r2SCAN gives cubic Zn₄S₃O (P-43m) a calculated density of 4.470 g/cm³, a mean NN distance of 2.145 Å, an a of 5.178 Å, a S–neighbour distance averaged over the 4 closest atoms of 2.317 Å and an O–neighbour distance averaged over the 4 closest atoms of 2.041 Å.
PBEsol gives rhombohedral Ta₂NbWSe₆ (R3) a calculated density of 9.367 g/cm³, a mean NN distance of 2.545 Å, an a of 5.995 Å, a lattice parameter c of 19.01 Å and an average Se-site bond length (4 nearest neighbors) of 2.568 Å.
r²SCAN+rVV10 gives orthorhombic BSe (Fmm2) a calculated density of 4.518 g/cm³, a mean NN distance of 1.900 Å, an a of 3.241 Å, a cell length b of 14.53 Å, a lattice parameter c of 5.605 Å and a shortest interatomic distance involving B of 1.710 Å.
r2SCAN predicts that tetragonal NiPdIn₄ (P4/mmm) has a calculated density of 8.359 g/cm³, a mean NN distance of 2.696 Å, an a of 4.422 Å, a lattice parameter c of 6.344 Å and an average Pd-site bond length (8 nearest neighbors) of 2.760 Å.
HSE06 predicts that orthorhombic K₃RbCl₄F₄ (Amm2) has a calculated density of 2.462 g/cm³, a mean NN distance of 2.392 Å, an a of 5.467 Å, a cell length b of 5.466 Å, a lattice parameter c of 18.99 Å and a Rb–neighbour distance averaged over the 5 closest atoms of 2.770 Å.
r2SCAN gives Y3As2 (R-3m) a calculated density of 4.939 g/cm³, a mean NN distance of 2.844 Å, an a of 4.060 Å, a lattice parameter c of 29.43 Å and an average Y-site bond length (first coordination sphere) of 2.865 Å.
r2SCAN predicts that Na2Mg2Si2O7 (P-31m) has a calculated density of 3.155 g/cm³, a mean NN distance of 1.854 Å, an a of 4.988 Å, a lattice parameter c of 6.418 Å and an average Na-site bond length (20 nearest neighbors) of 2.968 Å.
r2SCAN gives tetragonal HfNbMo₆ (P4/mmm) a calculated density of 10.74 g/cm³, a mean NN distance of 2.763 Å, an a of 4.526 Å, a lattice parameter c of 6.395 Å and an average Hf-site bond length (8 nearest neighbors) of 2.786 Å.
r2SCAN gives cubic Rb₄H₃I (Pm-3m) a calculated density of 2.557 g/cm³, a mean NN distance of 3.371 Å, an a of 6.741 Å, an I–neighbour distance averaged over the 6 closest atoms of 3.371 Å and a H–neighbour distance averaged over the 6 closest atoms of 3.371 Å.
r2SCAN predicts that tetragonal Ba₂Mg₄P₂SbAs (I4mm) has a calculated density of 3.442 g/cm³, a mean NN distance of 2.716 Å, an a of 6.486 Å, a lattice parameter c of 14.46 Å and an average Mg-site bond length (2 nearest neighbors) of 2.530 Å.
r2SCAN predicts that orthorhombic InGaPAs (Pmn2₁) has a calculated density of 4.984 g/cm³, a mean NN distance of 2.430 Å, an a of 4.079 Å, a cell length b of 7.070 Å, a lattice parameter c of 6.710 Å and a mean nearest-neighbour distance of P of 2.353 Å.
r2SCAN gives orthorhombic IrSiGe (Pmn2₁) a calculated density of 9.911 g/cm³, a mean NN distance of 2.416 Å, an a of 2.862 Å, a cell length b of 5.937 Å, a lattice parameter c of 5.776 Å and a Ge–neighbour distance averaged over the 6 closest atoms of 2.639 Å.
r2SCAN gives trigonal Pd₃Si₂ (P-3m1) a calculated density of 8.326 g/cm³, a mean NN distance of 2.482 Å, an a of 4.099 Å, a lattice parameter c of 5.146 Å and an average Pd-site bond length (first coordination sphere) of 2.738 Å.
r2SCAN predicts that tetragonal Ag₂CuSbTe₄ (I-42m) has a calculated density of 6.042 g/cm³, a mean NN distance of 2.656 Å, an a of 6.225 Å, a lattice parameter c of 12.93 Å and an average Te-site bond length (4 nearest neighbors) of 2.734 Å.
r2SCAN gives LuSc2Ga2N5 (R-3m) a calculated density of 7.185 g/cm³, a mean NN distance of 2.204 Å, an a of 3.169 Å, a lattice parameter c of 37.83 Å and an average Lu-site bond length (6 nearest neighbors) of 2.291 Å.
r²SCAN+rVV10 gives orthorhombic Sn₃CuO₄ (Amm2) a calculated density of 5.939 g/cm³, a mean NN distance of 2.053 Å, an a of 3.914 Å, a cell length b of 7.257 Å, a lattice parameter c of 9.522 Å and an average Cu-site bond length (4 nearest neighbors) of 1.939 Å.
r2SCAN gives cubic ordered GaSb₀.₂₅As₀.₇₅ (P-43m) a calculated density of 5.358 g/cm³, a mean NN distance of 2.493 Å, an a of 5.787 Å and an average Sb-site bond length (4 nearest neighbors) of 2.590 Å.
r2SCAN gives monoclinic Hf₃Ti₃Mo₂Ga₄ (C2/m) a calculated density of 9.397 g/cm³, a mean NN distance of 2.750 Å, an a of 8.807 Å, a cell length b of 6.938 Å, a lattice parameter c of 6.993 Å and a β (conventional cell) of 108.0 degrees.
r2SCAN gives Al4AsBi3 (P-43m) a calculated density of 5.673 g/cm³, a mean NN distance of 2.609 Å, an a of 6.189 Å and an average Al-site bond length (4 nearest neighbors) of 2.682 Å.
Measurements on LuAgSn (P63mc) find a = 4.635, c = 7.232 Å (Guinier X-ray powder diffraction). r2SCAN gives hexagonal LuAgSn (P6₃mc) a calculated density of 9.755 g/cm³, a mean NN distance of 2.852 Å, an a of 4.655 Å, a lattice parameter c of 7.286 Å and an average Lu-site bond length (14 nearest neighbors) of 3.318 Å.
HSE06 predicts that Tl2SBr6 (Fm-3m) has a calculated density of 5.404 g/cm³, a mean NN distance of 2.745 Å, an a of 10.42 Å and a mean nearest-neighbour distance of Br of 2.476 Å.
r2SCAN predicts that orthorhombic ordered ZrTe₀.₂₅S₀.₇₅ (Pmm2) has a calculated density of 6.256 g/cm³, a mean NN distance of 2.648 Å, an a of 3.535 Å, a cell length b of 7.225 Å, a lattice parameter c of 6.118 Å and a Te–neighbour distance averaged over the 6 closest atoms of 2.875 Å.
r2SCAN gives tetragonal Ga₄BSb₅ (I-4m2) a calculated density of 5.630 g/cm³, a mean NN distance of 2.564 Å, an a of 4.201 Å, a lattice parameter c of 30.03 Å and an average Sb-site bond length (4 nearest neighbors) of 2.585 Å.
r2SCAN predicts that cubic Ba₂LaBiO₆ (Fm-3m) has a calculated density of 6.900 g/cm³, a mean NN distance of 2.325 Å, an a of 8.844 Å and an average La-site bond length (6 nearest neighbors) of 2.326 Å.
r2SCAN predicts that cubic TiCuAl₂ (Fm-3m) has a calculated density of 4.718 g/cm³, a mean NN distance of 2.664 Å, an a of 6.152 Å and an average Cu-site bond length (8 nearest neighbors) of 2.664 Å.
r2SCAN predicts that orthorhombic Ca₂Pd₂CoNiP₄ (C222) has a calculated density of 5.747 g/cm³, a mean NN distance of 2.458 Å, an a of 5.674 Å, a cell length b of 9.583 Å, a lattice parameter c of 5.682 Å and a Ni–neighbour distance averaged over the 4 closest atoms of 2.388 Å.
r2SCAN predicts that rhombohedral ZnWF₆ (R-3) has a calculated density of 5.851 g/cm³, a mean NN distance of 1.974 Å, a lattice parameter c of 14.23 Å and an average W-site bond length (6 nearest neighbors) of 1.966 Å.
r2SCAN gives rhombohedral Sc₂Pd₃Sn₂ (R3m) a calculated density of 7.995 g/cm³, a mean NN distance of 2.755 Å, an a of 4.567 Å, a lattice parameter c of 22.30 Å and an average Sc-site bond length (first coordination sphere) of 3.019 Å.
r2SCAN gives Mg2SbN (R-3m) a calculated density of 4.587 g/cm³, a mean NN distance of 2.408 Å, an a of 3.251 Å, a lattice parameter c of 21.88 Å and an average Sb-site bond length (12 nearest neighbors) of 3.243 Å.
Experimentally, ZnO (P63mc) has a density of 5.66 g/cm³ (zincite, 293 K) and a = 3.25, c = 5.213 Å (wurtzite, 298 K). PBEsol predicts that wurtzite ZnO (P6₃mc) has a calculated density of 5.697 g/cm³, a mean NN distance of 1.973 Å, an a of 3.238 Å, a lattice parameter c of 5.226 Å and a shortest interatomic distance involving Zn of 1.973 Å.
PBEsol predicts that tetragonal Ir₃Ga₂Al (P4/mmm) has a calculated density of 15.08 g/cm³, a mean NN distance of 2.603 Å, an a of 3.009 Å, a lattice parameter c of 9.035 Å and an average Ir-site bond length (8 nearest neighbors) of 2.607 Å.
r2SCAN predicts that orthorhombic CsRb₃AuBr₃ (Amm2) has a calculated density of 3.946 g/cm³, a mean NN distance of 3.474 Å, an a of 4.956 Å, a cell length b of 14.09 Å, a lattice parameter c of 9.955 Å and a Cs–neighbour distance averaged over the 6 closest atoms of 3.583 Å.